When Cd2SSe (P-4m2, #115) (P-4m2 order with 33% unlike pairs) is calculated with LDA, the volume per atom is 25.9 Å³ per atom. We ran SevenNet-0 (machine-learned potential) on Zr2CAl MAX phase (P63/mmc, #194) and found that its volume per atom is 17.6 Å³ per atom. When CoPtCu (P3m1) (+1.5% biaxial strain in the (0001) plane) is calculated with PBE, the volume per atom is 13.4 Å³ per atom. When SnSi2Ge3 (I-4m2, #119) is calculated with LDA, the volume per atom is 23.3 Å³ per atom. When rock-salt CdTe (Fm-3m) is calculated with PET-OMAD-S (machine-learned potential), the volume per atom is 26.9 Å³ per atom. When CdTe (F-43m) is measured, the volume is 34.01 Å³/atom (diffraction). We ran PBE on CsTlClBr (P4mm) and found that its volume per atom is 43.0 Å³ per atom. When WTeO6 (P4mm) is calculated with SevenNet-l3i5 (machine-learned potential), the volume per atom is 14.2 Å³ per atom. When cadmoselite (CdSe) is calculated with r2SCAN, the volume per atom is 28.8 Å³ per atom. Experiment gives it a volume of 28.05 Å³/atom (diffraction).